Calculated properties

Q: What does DFT (r2SCAN) give for TlLaO3 [P63/mmc] (remark: without LO-TO splitting)?
A: The highest phonon wavenumber at q = 0 (without LO–TO splitting) is 587 cm-1.

Q: What does DFT (PBEsol) give for Mg3HgSe3Te [P3m1] (+2.4% (11-20) biaxial strain)?
A: The average volume per atom is 28.9 Å^3/atom.

Q: What does evGW0@PBEsol give for Bi2Ge2O7 [C2/m] (at 12 GPa)?
A: The calculated smallest direct gap is 3.663 eV.

Q: What does PET-OMat-S (machine-learned potential) give for cubic ZrMnF6?
A: The lowest Γ-point phonon frequency excluding acoustic modes (imaginary reported as negative) is 22.08 cm-1.

Task: estimate the DFT (r2SCAN) result for L21 GaCo2Ta (-3.6% (001) biaxial strain).
Answer: lowest Γ-point phonon frequency excluding acoustic modes (imaginary reported as negative) 172.5 cm-1

Task: estimate the DFT (PBEsol) result for RbLiTeCl6 [P312].
Answer: effective mass of electrons 1.69 m_0

Q: What does DFT-LDA give for InAgSe2 [R-3m]?
A: The D(E) averaged from about 0.2 eV below to about 0.2 eV above EF is 0.376 states/eV per atom and the mean magnitude of the group velocity on the Fermi surface is 4.707 10⁵ m/s.

Q: What does DSH give for ZrCaN2 [P4/nmm]?
A: The calculated smallest direct gap is 3.037 eV.

Q: What does HSEsol give for InZn3Ba [I4mm]?
A: The D(E) averaged from about 0.2 eV below to about 0.2 eV above EF is 0.482 states/eV per atom.

Q: What does DFT (PBEsol) give for ZnHgMg2Se4 [P-4m2]?
A: The lowest Γ-point phonon frequency excluding acoustic modes (imaginary reported as negative) is 24.93 cm-1.

Task: estimate the hybrid DFT (HSE06) result for AlBP2 [P3m1] (under uniaxial strain of +1.5% in the [1-100] direction, other dimensions fixed).
Answer: calculated bandgap energy 1.19 eV

Q: What does DD-r2SCANH give for LiAg3TiSe4 [P-43m]?
A: The calculated bandgap energy is 2.47 eV.

Task: estimate the DD-RSH-CAM result for ZnBeS2 [R3m] (-1.6% (0001) biaxial strain).
Answer: calculated bandgap energy 4.21 eV

Q: What does PET-OMAD-S (machine-learned potential) give for In3CuSb2Te2 [P-4m2]?
A: The stiffness matrix element C44 is 26.29 GPa, the ν (Hill average) is 0.313, the aggregate compressional wave velocity VP is 3.477 km s⁻¹, the S-wave velocity of the polycrystalline material is 1.814 km s⁻¹ and the Debye temperature from elastic constants is 190.0 K.

Task: estimate the vdW-DF2 result for ScTi4Cu [P4/mmm] (remark: doubtful: it includes the strain energy of another functional's geometry).
Answer: ΔHf 0.00 eV atom⁻¹

Task: estimate the DFT (r2SCAN) result for ZrSn2Se6 [C2/m] (remark: doubtful: it includes the strain energy of another functional's geometry).
Answer: ΔHf -0.76 eV atom⁻¹

Q: What does PET-OMat-S (machine-learned potential) give for TiCo3Zn2 [P4/mmm]?
A: The bulk elastic modulus is 158 GPa.

Q: What does DFT (r2SCAN) give for B2 TlLa?
A: The average volume per atom is 31.4 Å^3/atom.
When TlLa (Pm-3m) is measured, the volume is 30.49 Å³/atom (diffraction).

Task: estimate the rev-vdW-DF2 result for Pt2W [I4/mmm].
Answer: average volume per atom 15.6 Å^3/atom

Task: estimate the DFT (PBEsol) result for Al2PSb [R3m].
Answer: average volume per atom 24.6 Å^3/atom

Q: What does DFT (PBEsol) give for V2YLaO8 [I-4m2]?
A: The modulus of rigidity (Hill average) is 41.67 GPa, the isotropic Young's modulus in the Voigt–Reuss–Hill (VRH) scheme is 112.5 GPa, the highest Gamma-point phonon wavenumber of the calculated cell is 892.5 cm-1, the mixing energy relative to LaVO4 and YVO4 in the I41/amd structure is 15.92 meV per atom, the ν (Hill average) is 0.350 and the aggregate compressional wave velocity VP is 6.318 km s⁻¹.

Q: What does DFT (PBEsol) give for Al2GaInN4 [R-3m] (under 5 GPa pressure)?
A: The average volume per atom is 9.4 Å^3/atom.

Task: estimate the SevenNet-0 (machine-learned potential) result for Al2In3P2Sb3 [R3m] (+3% (0001) biaxial strain) (remark: without LO-TO splitting).
Answer: highest phonon wavenumber at q = 0 (without LO–TO splitting) 416 cm-1

Task: estimate the PET-OMat-S (machine-learned potential) result for PtCuRu2O8 [Immm] (-0.5% (100) biaxial strain).
Answer: lowest Γ-point phonon frequency excluding acoustic modes (imaginary reported as negative) 120.6 cm-1

Q: What does PET-OMat-S (machine-learned potential) give for RuLa2Ge [Amm2]?
A: The average volume per atom is 25.6 Å^3/atom.

Q: What does DFT (r2SCAN) give for Mo8NbTa [Cmmm] (+1% (001) biaxial strain)?
A: The cell parameter a is 4.536 Å, the cell length b is 16.10 Å, the lattice constant c is 4.447 Å, the mass per unit volume is 10.65 g cm⁻³, the avg. NN distance rNN is 2.720 Å and the minimum first-shell distance around Nb is 2.781 Å.

Task: estimate the DFT (PBEsol) result for BaPdAgZn [R3m].
Answer: bulk resistivity at room temperature 17.1 μΩ·cm

Task: estimate the hybrid DFT (HSE06) result for Ag2Hf [P4/nmm] (under 5 GPa pressure).
Answer: lowest Γ-point phonon frequency excluding acoustic modes (imaginary reported as negative) 69.11 cm-1

Q: What does DFT (r2SCAN) give for Au6PdCa [I4/mmm]?
A: The average volume per atom is 18.0 Å^3/atom.

Q: What does DFT (PBEsol) give for InGe [Fd-3m]?
A: The ΔHf is 0.21 eV atom⁻¹.

Q: What does vdW-DF-cx give for GaRu2SrAs [I4mm]?
A: The D(E) averaged from about 0.4 eV below to about 0.4 eV above EF is 0.562 states/eV per atom.

Q: What does DFT-LDA give for Ga2CaAs2 [R-3m]?
A: The average volume per atom is 21.8 Å^3/atom.